According to rVV10, orthorhombic Fe7C3 (Pnma, no. 62) has a Fe spin moment of 1.83 μ_B.
At the DFT-PBE level, Co2B (I4/mcm, no. 140) shows a length of lattice vector a of 4.949 Å. Experimentally, Co2B (I4/mcm) has a = 5.006 Å (295 K, powder XRD).
According to DFT-PBE, Co2VGa (Fm-3m, no. 225) has a length of lattice vector a of 5.764 Å. In experiments on it, a = 5.783 Å (L2_1 cubic full Heusler, 300 K, powder XRD).
According to DFT-r2SCAN, Cs2HgCl4 (Pnma, no. 62) has a shear modulus of a randomly oriented polycrystal of 3.39 GPa, a polycrystalline Young's modulus E of 9.16 GPa, a ν_iso of 0.351, an elastic constant C12 of 7.7 GPa, an elastic constant C13 of 6.7 GPa and an elastic constant C33 of 10.8 GPa.
At the SCAN level, Sc5Si3 (P63/mcm, no. 193) shows a formation energy from the elements of -0.80 eV/atom. As measured, it has a formation enthalpy of -719.1 kJ/mol (solute-solvent drop calorimetry at 1473 K).
At the MS2 level, rock salt NaF (Fm-3m, no. 225) (remark: without LO-TO splitting) shows an ω_max(Γ) of 250 1/cm. Experimentally, NaF (Fm-3m) has a highest zone-centre phonon of 250.5 cm⁻¹.
According to r2SCAN+D3, BiO(IO3) (Pca21, no. 29) has a cell volume per atom of 14.8 Å3/atom. Experiment gives it a volume of 14.96 Å³/atom (296 K, diffraction).
At the RPBE level, MgCu2-type ZrV2 shows a formation energy from the elements of 0.05 eV/atom.
At the DFT-r2SCAN level, B2 RuAl (Pm-3m, no. 221) shows an elastic constant C33 of 347 GPa, an elastic constant C44 of 134 GPa and an elastic constant C66 of 134 GPa.
At the HSE06+D3 level, CoPS3 (C2/m, no. 12) (remark: D3 may have made this false; in its own antiferromagnetic order) shows a magnetization M of 0.00 μB per atom.
At the DFT-HSE06 level, TmFeO3 (Pnma, no. 62) (on the r2SCAN+rVV10 structure) (remark: on the structure from r²SCAN+rVV10, of the electrons alone, at long wavelengths) shows a RI of 2.22 and a birefringence of 0.0604.
According to DFT (LDA), CuAl2-type Mn2B has a magnetization M of 0.00 μB per atom.
According to RPBE, Mg10Si3O14(OH)4 (Pnn2) has a formation energy from the elements of -2.29 eV/atom. Experiment gives Mg10Si3O14(OH)4 (superhydrous B, Pnnm) a formation enthalpy of -9328 kJ/mol (298 K, drop-solution calorimetry).
At the HISS level, NaLuS2 (R-3m, no. 166) (on the r2SCAN structure) shows a theoretical direct gap E_g^dir of 4.85 eV.
At the r2SCAN0 level, Cd4As2I3 (Pa-3, no. 205) shows a formation energy from the elements of -0.55 eV/atom.
According to DFT-r2SCAN, FeI2 (P-3m1, no. 164) has a theoretical band gap of 0.75 eV.